Q: What does SCAN give for cubic NiMoTi$_{2}$ [Fm$\bar{3}$m, #225]?
A: The density of states within about 0.2 eV of the Fermi level is 0.473 states/eV per atom and the mean Fermi velocity is 3.410 10⁵ m/s.

Q: What does HSE06 give for trigonal Ga$_{2}$Ir$_{4}$Cu$_{3}$ [P$\bar{3}$m1, #164]?
A: The volume is 13.2 Å³ per atom.

Task: estimate the HSE06 result for Ca4Bi2O [I4/mmm].
Answer: computed smallest direct gap 1.792 eV

Task: estimate the PBEsol result for monoclinic PbTl$_{2}$HgBr$_{4}$ [C2/m, #12] (-2.25% biaxial strain in the (010) plane).
Answer: volume 31.7 Å³ per atom

Task: estimate the LDA result for B19 TiPd [Pmma] (+1.2% biaxial strain in the (100) plane) (remark: without LO-TO splitting).
Answer: highest zone-center phonon frequency 252 cm⁻¹

Task: estimate the HSE12s result for CsCl-type CoSi (+1% uniaxial strain along [001], other dimensions held) (remark: without LO-TO splitting).
Answer: highest zone-center phonon frequency 268 cm⁻¹
In the lab, unstrained CoSi (P213) shows a highest zone-centre phonon of 420 cm⁻¹ (single crystal, infrared reflectivity).

Q: What does HSE03 give for Cu2IrZn [P4/mmm]?
A: The density of states within about 0.2 eV of the Fermi level is 0.407 states/eV per atom and the mean Fermi velocity is 5.680 10⁵ m/s.

Q: What does r²SCAN give for tetragonal In$_{4}$AgAu [P4/mmm, #123]?
A: The density of states within about 0.2 eV of the Fermi level is 0.341 states/eV per atom.

Task: estimate the HSE06 result for CuAlS2 [C2].
Answer: computed smallest direct gap 3.360 eV
When CuAlS2 (chalcopyrite, I-42d) is measured, the band gap is 3.35 eV.

Q: What does PBEsol give for orthorhombic Ga$_{3}$V$_{2}$Ti [Cmmm, #65] (-2.4% uniaxial strain along [010]) (remark: without LO-TO splitting)?
A: The highest zone-center phonon frequency is 312 cm⁻¹.

Q: What does r²SCAN+D3(BJ) give for hexagonal Te$_{2}$Se [P6$_{3}$mc, #186] (+3% uniaxial strain along [1-100])?
A: The lowest optical phonon at the zone centre (negative if imaginary) is 19.74 cm⁻¹.

Task: estimate the PET-MAD-S 1.6 (machine-learned potential) result for Au₂TeS [Cmc2₁].
Answer: volume 25.5 Å³ per atom

Task: estimate the SevenNet-l3i5 (machine-learned potential) result for tetragonal CuKC$_{2}$ [P4/mmm, #123].
Answer: volume 22.8 Å³ per atom
In experiments on CuKC2 (P42/mmc), the volume is 22.92 Å³/atom (diffraction).

Q: What does r²SCAN give for Mg4CoPt3Sb4 [P-43m]?
A: The density of states within about 0.4 eV of the Fermi level is 0.475 states/eV per atom, the highest zone-centre vibration of the computed cell is 272.7 cm⁻¹ and the energy of mixing from MgCoSb and MgPtSb in the F-43m structure is -13.34 meV/atom.

Task: estimate the PBEsol result for hexagonal CdRbCl$_{3}$ [P6$_{3}$/mmc, #194].
Answer: formation energy -1.51 eV per atom
When CdRbCl3 (Pnma) is measured, the formation enthalpy is -856.3 kJ/mol (by solution calorimetry).

Q: What does PBEsol+SOC give for W3MoC2Si2 [P3m1]?
A: The density of states within about 0.2 eV of the Fermi level is 0.539 states/eV per atom.

Q: What does r²SCAN give for tetragonal Ag$_{3}$NaCl$_{3}$Br [P4/mmm, #123]?
A: The formation energy is -0.97 eV per atom.

Q: What does PBEsol give for chalcopyrite ZnGeAs$_{2}$ [I$\bar{4}$2d, #122] (+1.2% biaxial strain in the (001) plane) (remark: doubtful: the gap is so narrow that the bands may be crossed or inverted)?
A: The computed band gap is 0.02 eV.
Experiment gives unstrained ZnGeAs2 (I-42d) a band gap of 1.15 eV.

Task: estimate the r²SCAN result for VAs [I41md].
Answer: density 6.991 g/cm³, mean distance to the nearest neighbour 2.481 Å, lattice constant a 3.289 Å, lattice constant c 11.06 Å and mean distance from the As site to its 6 nearest neighbours 2.491 Å
In the lab, VAs (Pnma) shows a density of 6.28 g/cm³.

Q: What does PBEsol give for tetragonal In$_{2}$Rh$_{2}$LaB [P4/mmm, #123] (on the lattice of LaCo2In2B)?
A: The density of states within about 0.2 eV of the Fermi level is 0.745 states/eV per atom.

Q: What does PBEsol give for tetragonal Cr$_{3}$Sr$_{2}$As$_{2}$O$_{2}$ [I$\bar{4}$m2, #119] (-2% biaxial strain in the (001) plane) (remark: without LO-TO splitting)?
A: The highest zone-center phonon frequency is 573 cm⁻¹.

Q: What does revTPSS give for tetragonal Zr$_{2}$Hf$_{2}$CN$_{3}$ [P4mm, #99]?
A: The formation energy is -1.69 eV per atom.

Q: What does PET-OMat-S (machine-learned potential) give for cubic Ir$_{3}$Cr [Pm$\bar{3}$m, #221] (+0.75% biaxial strain in the (110) plane) (remark: without LO-TO splitting)?
A: The highest zone-center phonon frequency is 176 cm⁻¹.

Q: What does HSE06 give for tetragonal ordered Ta$_{0.125}$Nb$_{0.875}$ [P4/mmm, #123] (on the lattice of TaW7)?
A: The computed band gap is 0.00 eV.